First-principles data

## NbCu7 (Fm-3m)
DFT (r2SCAN) results
atomic volume: 12.6 Å³ per atom

## La2Rh4FeAs3 (P-4m2)
PET-OMat-S (machine-learned potential) results
atomic volume: 18.5 Å³ per atom

## RaSrSTe (R3m), constrained to the BaSrSTe lattice
r²SCAN+rVV10 results
me*: 0.40 mₑ

## PbH3Br (Cmc21), at 7.5 GPa
r²SCAN-L results
me*: 0.28 mₑ

## TaRu (P4/mmm)
DFT (PBEsol) results
atomic volume: 15.5 Å³ per atom
experiment: volume = 15.37 Å³/atom (diffraction)

## Re2Co2Pd2GaAl (P-4m2)
HSE03 results
density of states within about 0.2 eV of the Fermi energy: 0.478 states/eV per atom
DOS spin polarization near EF: 7.00 %
highest spin moment of any atom: 1.907 μ_B

## Ta2Zr2S6TeSe (Cm)
DFT (PBEsol) results
density of states within about 0.4 eV of the Fermi energy: 0.394 states/eV per atom

## CePt2Zn3 (P6/mmm)
rMS-RPBEl results
magnetic moment per atom: 0.15 Bohr magnetons per atom

## Sn3GeO8 (Pmmm), +1% biaxial strain in the (010) plane
DFT (r2SCAN) results
lattice parameter along the a axis: 3.164 angstrom
b-axis lattice constant: 6.569 angstrom
unit cell dimension c: 6.730 angstrom
mass density: 6.610 g/cm³
⟨dNN⟩: 1.999 angstrom
min. O–1NN distance: 1.926 angstrom

## La6Sn3S2 (I4/mmm)
DFT (r2SCAN) results
atomic volume: 34.7 Å³ per atom

## RhFeNi2O6 (R3), R3 ordering, 75% unlike pairs
DFT (PBEsol) results
remark: doubtful
atomic volume: 9.3 Å³ per atom

## IrCuAl2 (Cmme)
r²SCAN+SOC results
atomic volume: 13.3 Å³ per atom